First-principles data

crystal & space group & case & functional & remark & result & experimental value \\
\hline
monoclinic GaIn2Sb3 & P21 & - & HSE06 & - & calculated maximum gap around the Fermi energy 0.321 eV; calculated electronic gap between occupied and empty levels 0.321 eV & - \\
Cu2SnS3 & Cc & - & PBE0 & doubtful & calculated maximum gap around the Fermi energy 1.365 eV; calculated electronic gap between occupied and empty levels 1.365 eV & - \\
K7NbAs4 & Pmn21 & - & HSE06 & - & calculated maximum gap around the Fermi energy 1.775 eV; calculated electronic gap between occupied and empty levels 1.775 eV & band gap = 1.8 eV \\
monoclinic Al2InAs3 & Cc & substitutional titanium impurity at the aluminum site (site 1 of 2), 1-in-12 replacement & r²SCAN0 & doubtful & calculated maximum gap around the Fermi energy 2.854 eV & - \\
tetragonal Cu2BeBr4 & I-42m & substitutional tellurium impurity at the bromine site, 1-in-20 replacement & evGW@r²SCAN & doubtful & calculated maximum gap around the Fermi energy 1.893 eV; calculated electronic gap between occupied and empty levels 1.893 eV & - \\
Cd3HgS4 & P1 & Bi substituting for S (site 8 of 8), 1 in 16 & r2SCAN & - & calculated maximum gap around the Fermi energy 0.264 eV; calculated electronic gap between occupied and empty levels 0.000 eV & - \\
monoclinic Ga2Ag2SeTe3 & C2 & substitutional antimony impurity at the tellurium site (site 2 of 2), 1-in-12 replacement & HSE06 & - & calculated maximum gap around the Fermi energy 0.550 eV; calculated electronic gap between occupied and empty levels 0.349 eV; net spin magnetisation per cell 1 μB; maximum site-projected spin moment 0.264 μB & - \\
rhombohedral GeHfO3 & R3m & - & HSE06 & - & calculated maximum gap around the Fermi energy 4.751 eV; calculated electronic gap between occupied and empty levels 4.751 eV & - \\